DFT results

- tetragonal Ge5 N8 Si1 in No. 82, +1% biaxial strain in the (001) plane, other dimensions held: DFT (PBEsol) average in-plane stress (tensile positive) 4.365 GPa
- S4 Se2 Sn2 V1, two-dimensional structure: DFT-LDA calculated band-gap energy 0.0 eV
- CdCl2 in R-3m, +2% biaxial strain in the (0001) plane, other dimensions held: PBE+D3(BJ) average distance from each atom to its closest neighbor 2.671 Å, shortest center-to-vertex distance in the Cd coordination polyhedron 2.671 Å, maximum first-shell bond length around cadmium 2.671 Å
- monoclinic Ni1 Sc3 Si3 in No. 12, -4.5% biaxial strain in the (001) plane: DFT (PBEsol) electronic DOS in a window of about ±0.4 eV centered on the Fermi energy 0.599 states/eV per atom, energy difference ΔE with respect to the unstrained lattice 56.31 meV atom⁻¹, average in-plane stress (tensile positive) -12.77 GPa
- tetragonal O6 Sn1 Sr1 Ti2 in No. 123: SCAN (remark: doubtful: it includes the strain energy of another functional's geometry) ΔHf -3.0 eV/atom
- hexagonal vanadium disilicide, -4.5% uniaxial strain along [11-20]: r2SCAN meta-GGA electronic DOS in a window of about ±0.2 eV centered on the Fermi energy 0.555 states/eV per atom
- monoclinic Pt1 Se4 Ti1 in No. 10, at 8 GPa: r2SCAN+rVV10 (remark: doubtful) electronic DOS in a window of about ±0.2 eV centered on the Fermi energy 0.180 states/eV per atom
- L12 FePd3 in Pm-3m, +2.4% biaxial strain in the (110) plane, other dimensions held: DFT (PBEsol) electronic DOS in a window of about ±0.2 eV centered on the Fermi energy 0.943 states/eV per atom, ⟨vF⟩ 2.875 10⁵ m/s, spin polarisation near the Fermi level -48.15 %, maximum atom-resolved spin moment 3.292 μ_B, energy difference ΔE with respect to the unstrained lattice 21.22 meV atom⁻¹, average in-plane stress (tensile positive) 9.631 GPa [measured: unstrained FePd3 (Cu3Au type, Pm-3m): ordered moment 3.1 μB (for Fe, atomically ordered, neutron diffraction)]
- tetragonal Mg2 Mn1 O6 V1 in No. 123: DFT (PBEsol) magnetic moment per atom 0.3 μB per atom
- chalcopyrite magnesium silicon phosphide: HSE06@PBE calculated direct band gap 2.031 eV [measured: band gap 2.34 eV (chalcopyrite, UV-vis-NIR transmittance)]
- orthorhombic As1 O5 W1 in No. 62, on the lattice of WPO5: DFT (PBE) (remark: doubtful) electronic DOS in a window of about ±0.4 eV centered on the Fermi energy 0.328 states/eV per atom
- orthorhombic Nb1 Si6 Ta2 in No. 21: BLYP electronic DOS in a window of about ±0.2 eV centered on the Fermi energy 0.367 states/eV per atom
- ScGe2TaO6 in Pmm2: SevenNet-0 (machine-learned potential) volume 14 Å^3/atom
- trigonal Ge2 Sc2 Te5 in No. 164: DFT (PBE) calculated direct band gap 0.771 eV
- orthorhombic Ag1 Co1 Si2 in No. 26, -2% biaxial strain in the (100) plane: DFT (PBEsol) electronic DOS in a window of about ±0.2 eV centered on the Fermi energy 0.353 states/eV per atom, energy difference ΔE with respect to the unstrained lattice 4.920 meV atom⁻¹
- monoclinic Co3 Pd1 Te4 in No. 10, -1.2% biaxial strain in the (100) plane: MACE-MPA-0 (machine-learned potential) volume 19 Å^3/atom